Computed values

* B2 CoAl [Pm-3m]: PBEsol volume 11.2 Å³ per atom
* tetragonal RuCaO₂Se [P4/mmm, no. 123], at 15 GPa: PBE volume 14.5 Å³ per atom
* cubic BiNa₃ [Fm3̄m, no. 225]: optB88-vdW volume 27.5 Å³ per atom
* orthorhombic WTa [Amm2, no. 38]: PBE volume 17.1 Å³ per atom
* KGaSe2 [I-42d], +1.6% biaxial strain in the (001) plane: r2SCAN volume 29.1 Å³ per atom
* monoclinic B₂Al₂N₃P [Pm, no. 6]: PBEsol volume 9.7 Å³ per atom
* ScAlO3 [R32], -2% biaxial strain in the (0001) plane: rigid-ion Morse (force field) volume 9.9 Å³ per atom [observed: unstrained ScAlO3 (Pnma): volume 9.30 Å³/atom (293 K, diffraction)]
* tetragonal AgNaO [I4/mmm, no. 139]: PBEsol volume 16.9 Å³ per atom [observed: volume 17.43 Å³/atom (diffraction)]
* monoclinic TaLaO₄ [P2/c, no. 13], -0.5% strain applied along the [001] axis: PBEsol volume 13.5 Å³ per atom [observed: unstrained TaLaO4 (Cmc21): volume 13.61 Å³/atom (diffraction)]
* monoclinic ordered PtS₀.₅Se₁.₅ [P2₁/m, no. 11]: vdW-DF-cx (remark: doubtful: it relaxed to a cell whose proportions differ from the given one's by over 8%) volume 20.6 Å³ per atom
* hexagonal BiGaFe₆ [P6̄m2, no. 187], spin polarisation off: PBEsol volume 12.0 Å³ per atom
* orthorhombic HfSi₂O₆ [C222, no. 21]: PBEsol volume 16.9 Å³ per atom
* cubic InTe [Fm3̄m, no. 225]: PBEsol volume 29.1 Å³ per atom [observed: volume 29.22 Å³/atom (diffraction)]
* trigonal RuMoN₂ [P3m1, no. 156], at 15 GPa: PET-OMAD-S (machine-learned potential) volume 9.4 Å³ per atom
* rhombohedral In₄P₂BiSb [R3m, no. 160]: MACE-MPA-0 (machine-learned potential) volume 32.0 Å³ per atom
* double perovskite BiNaCs₂I₆, +0.75% (111) biaxial strain: r2SCAN volume 47.6 Å³ per atom
* Nb4WC5 [R-3m]: MACE-MPA-0 (machine-learned potential) volume 11.2 Å³ per atom
* orthorhombic ZrSiO₄ [Pmc2₁, no. 26]: PBEsol volume 15.0 Å³ per atom [observed: ZrSiO4 (I41/amd): volume 10.94 Å³/atom (diffraction)]
* tetragonal TiZr₂Ba₃O₉ [P4/mmm, no. 123], -0.5% strain applied along the [110] axis: r2SCAN volume 14.2 Å³ per atom
* monoclinic Pt₄TaS₁₀ [C2/m, no. 12], -1% (100) biaxial strain: PBE+D3(BJ) volume 18.0 Å³ per atom
* bcc V, +0.5% (110) biaxial strain: PET-MAD-S 1.6 (machine-learned potential) volume 13.5 Å³ per atom [observed: unstrained V (Im-3m): volume 13.88 Å³/atom (diffraction)]
* orthorhombic Nb₃W₂ [Fmmm, no. 69]: PBEsol volume 16.6 Å³ per atom
* tetragonal MnCuMg₁₄O₁₆ [P4/mmm, no. 123]: MACE-MPA-0 (machine-learned potential) volume 9.8 Å³ per atom
* hexagonal CdSe: PBE volume 30.2 Å³ per atom [observed: volume 28.05 Å³/atom (diffraction)]